Calculated properties

Task: estimate the PBE result for AuAlAsCl (R3m, rhombohedral).
Answer: formation energy per atom -0.42 eV atom⁻¹

Q: What does SevenNet-l3i5 (machine-learned potential) give for ordered Zr$_{0.8}$Ti$_{0.2}$N (R$\bar{3}$m, rhombohedral)?
A: The atomic volume is 11.8 Å³ per atom.

Task: estimate the PBEsol result for In$_2$Al$_2$S$_5$O (C2, monoclinic) (-1% uniaxial strain along [100]).
Answer: lattice parameter a 10.62 angstrom, b lattice parameter 6.135 angstrom, length of lattice vector c 6.404 angstrom, theoretical density 4.318 g/cm³, ⟨d$_{NN}$⟩ 2.247 angstrom and shortest center-to-vertex distance in the Al coordination polyhedron 2.049 angstrom

Task: estimate the PBEsol result for MgLa$_2$Ge$_2$ (P4/mbm, tetragonal).
Answer: lattice parameter a 7.525 angstrom, length of lattice vector c 4.448 angstrom, theoretical density 5.899 g/cm³, ⟨d$_{NN}$⟩ 2.855 angstrom, shortest center-to-vertex distance in the La coordination polyhedron 3.094 angstrom and first-shell La bond distance (max.) 3.913 angstrom
In the lab, it shows a = 7.591, c = 4.486 Å (powder X-ray diffraction).

Q: What does r2SCAN give for Cu$_5$NiSn$_2$ (Pmm2, orthorhombic) (+2.4% uniaxial strain along [001])?
A: The lattice parameter a is 4.258 angstrom, the b lattice parameter is 5.302 angstrom, the length of lattice vector c is 4.915 angstrom, the theoretical density is 9.186 g/cm³, the ⟨d$_{NN}$⟩ is 2.595 angstrom and the shortest center-to-vertex distance in the Cu coordination polyhedron is 2.559 angstrom.

Q: What does PBE give for Si$_2$CGe (P3m1, trigonal) (+3% biaxial strain in the (0001) plane)?
A: The lattice parameter a is 3.576 angstrom, the length of lattice vector c is 17.62 angstrom, the theoretical density is 3.595 g/cm³, the ⟨d$_{NN}$⟩ is 2.081 angstrom, the shortest center-to-vertex distance in the Ge coordination polyhedron is 2.296 angstrom and the first-shell Ge bond distance (max.) is 2.409 angstrom.

Task: estimate the PBEsol result for Cu3Ti-type Cu$_3$Sn (-2.4% biaxial strain in the (001) plane).
Answer: atomic volume 13.7 Å³ per atom
In experiments on unstrained Cu3Sn (Pmmn), the volume is 14.05 Å³/atom (diffraction).

Q: What does PET-OMAD-S (machine-learned potential) give for ordered MgS$_{0.5}$Te$_{0.5}$ (P3m1, trigonal) (-2.4% biaxial strain in the (11-20) plane)?
A: The atomic volume is 26.9 Å³ per atom.

Task: estimate the B3LYP result for ordered Cd$_{0.75}$Zn$_{0.25}$Te (P$\bar{4}$3m, cubic).
Answer: calculated minimum direct energy gap 1.777 eV

Task: estimate the r²SCAN0 result for Li$_2$VNbO$_6$ (Amm2, orthorhombic) (on the lattice of Li2TaNbO6).
Answer: calculated minimum direct energy gap 4.878 eV

Q: What does r²SCAN+SOC give for antimony (P6$_3$/mmc, hexagonal) (remark: doubtful: it includes the strain energy of another functional's geometry)?
A: The energy relative to the Pm$\bar{3}$m phase is 373.0 meV atom⁻¹.

Q: What does PBEsol give for Ti8CN3 (C222) (+1.2% biaxial strain in the (001) plane)?
A: The atomic volume is 12.7 Å³ per atom.

Q: What does PBEsol give for TiIn (P4/mmm, tetragonal)?
A: The lattice parameter a is 2.958 angstrom, the length of lattice vector c is 4.187 angstrom, the theoretical density is 7.376 g/cm³, the ⟨d$_{NN}$⟩ is 2.958 angstrom, the shortest center-to-vertex distance in the In coordination polyhedron is 2.958 angstrom and the first-shell In bond distance (max.) is 2.959 angstrom.

Task: estimate the revPBE result for ZrHf$_2$C$_3$ (P$\bar{3}$m1, trigonal).
Answer: calculated E$_g$ 0.00 eV

Q: What does PBE+SOC give for a sheet of Ga2SeS?
A: The calculated E$_g$ is 2.03 eV.

Q: What does PBEsol give for YScGa$_2$O$_6$ (P2$_1$/c, monoclinic)?
A: The CBM effective mass is 0.38 m0.